DFT results

With r²SCAN, we obtain for B1 LiBr (remark: without LO-TO splitting) a highest optical phonon frequency at Γ of 159 cm-1. In experiments on LiBr (Fm-3m), the highest zone-centre phonon is 171 cm⁻¹ (film, 295 K, far-infrared transmission minimum).

With r2SCAN+rVV10, we obtain for K2AgAs (space group Cmcm) (remark: without LO-TO splitting) a highest optical phonon frequency at Γ of 228 cm-1.

Calculations on CoSrF6 (space group R-3) with r2SCAN+U (remark: has imaginary modes; without LO-TO splitting) yield a highest optical phonon frequency at Γ of 627 cm-1.

With r2SCAN+U, we obtain for UMnO4 (space group Imma) (remark: without LO-TO splitting) a highest optical phonon frequency at Γ of 704 cm-1.

With r²SCAN, we obtain for ZrS (space group P4/nmm) (remark: without LO-TO splitting) a highest optical phonon frequency at Γ of 293 cm-1.

Calculations on AlTlCl4 (space group Pnma) with r2SCAN+rVV10 (remark: has imaginary modes; without LO-TO splitting) yield a highest optical phonon frequency at Γ of 521 cm-1.

With r²SCAN, we obtain for BaPtAs2O8 (space group C2/m) (remark: without LO-TO splitting) a highest optical phonon frequency at Γ of 913 cm-1.

Calculations on VRbSe2 (space group Fddd) with r2SCAN+rVV10 (remark: without LO-TO splitting) yield a highest optical phonon frequency at Γ of 340 cm-1.

Calculations on MoMnSr2O6 (space group I4/m) with r2SCAN+U (remark: without LO-TO splitting) yield a highest optical phonon frequency at Γ of 754 cm-1.

Calculations on CdCuAgSiSe4 (space group I-4) with r²SCAN (remark: without LO-TO splitting) yield a highest optical phonon frequency at Γ of 400 cm-1.

With r²SCAN, we obtain for NaZn(CO3)(OH) (space group Pc) (remark: without LO-TO splitting) a highest optical phonon frequency at Γ of 3388 cm-1.

Calculations on CrScCu2O4 (space group P-3m1) with r2SCAN+U (remark: without LO-TO splitting) yield a highest optical phonon frequency at Γ of 747 cm-1.

With r2SCAN+rVV10, we obtain for TeF4 (space group P212121) (remark: without LO-TO splitting) a highest optical phonon frequency at Γ of 672 cm-1.

With r²SCAN, we obtain for In14Co7Zr9 (space group Fm-3m) (remark: without LO-TO splitting) a highest optical phonon frequency at Γ of 234 cm-1.

With r2SCAN+rVV10, we obtain for AcCl3 (space group P63/m) (remark: without LO-TO splitting) a highest optical phonon frequency at Γ of 247 cm-1.

Calculations on NASICON-type NaTi2As3O12 with r²SCAN (remark: has imaginary modes; without LO-TO splitting) yield a highest optical phonon frequency at Γ of 1016 cm-1.

Calculations on conichalcite (CaCuAsO5H) with r²SCAN (remark: without LO-TO splitting) yield a highest optical phonon frequency at Γ of 3295 cm-1.

With r²SCAN, we obtain for HfCr3GaSe8 (space group R3m) (remark: without LO-TO splitting) a highest optical phonon frequency at Γ of 285 cm-1.

With r2SCAN+rVV10, we obtain for Cd2P2Se6 (space group R-3) (remark: without LO-TO splitting) a highest optical phonon frequency at Γ of 461 cm-1.

Calculations on VAg3Se4 (space group P-43m) with r2SCAN+rVV10 (remark: without LO-TO splitting) yield a highest optical phonon frequency at Γ of 306 cm-1.

Calculations on Nb5Sr2O9 (space group P4/mmm) with r²SCAN (remark: has imaginary modes; without LO-TO splitting) yield a highest optical phonon frequency at Γ of 703 cm-1.

With r²SCAN, we obtain for CrIn3S6 (space group R3) (remark: without LO-TO splitting) a highest optical phonon frequency at Γ of 346 cm-1.

Calculations on Eu(ClO4)3 (space group P63/m) with PBEsol+U (remark: without LO-TO splitting) yield a highest optical phonon frequency at Γ of 1287 cm-1.

With r²SCAN, we obtain for ordered BeSn0.5Si0.5P2 (space group I-4) (remark: without LO-TO splitting) a highest optical phonon frequency at Γ of 598 cm-1.